DFT results

Q: What does N12 give for Sr2Sc2O5 (space group C2/m, no. 12)?
A: The cell volume per atom is 15 Å3/atom.

Task: estimate the MACE-MPA-0 (machine-learned potential) result for PtAu2 (space group P-3m1, no. 164).
Answer: cell volume per atom 17 Å3/atom

When unstrained BaSi2 (P-3m1) is measured, the volume is 25.20 Å³/atom (diffraction).
Task: estimate the HSE06 result for trigonal barium silicide (+1.2% uniaxial deformation along [0001]).
Answer: cell volume per atom 26 Å3/atom

Q: What does PBEsol give for Rb2LaBiS4 (space group P2/m)?
A: The cell volume per atom is 29 Å3/atom.

Q: What does PBEsol give for TaTiPd2Cu2Al2 (space group P-4m2, no. 115)?
A: The cell volume per atom is 14 Å3/atom.

Task: estimate the PBEsol result for Co2NiIn2 (space group R3m).
Answer: cell volume per atom 14 Å3/atom

Task: estimate the PET-OMAD-S (machine-learned potential) result for Ba2IrH5 (space group I4mm, no. 107).
Answer: cell volume per atom 16 Å3/atom

Q: What does BEEF-vdW give for CaCo2SiGa (space group I4mm, no. 107)?
A: The cell volume per atom is 16 Å3/atom.

Task: estimate the r2SCAN+D3(BJ)-ATM result for NbVAu2Al2 (space group C2/m).
Answer: cell volume per atom 16 Å3/atom

Q: What does PBEsol give for RbNa2P (space group Pmmn)?
A: The cell volume per atom is 29 Å3/atom.

When B6C (Cmcm) is measured, the volume is 8.21 Å³/atom (diffraction).
Q: What does rev-vdW-DF2 give for B6C (space group R-3m, no. 166)?
A: The cell volume per atom is 8 Å3/atom.

Q: What does PET-OMAD-S (machine-learned potential) give for ordered In0.25Al0.75P0.5Sb0.25As0.25 (space group Cm, no. 8)?
A: The cell volume per atom is 24 Å3/atom.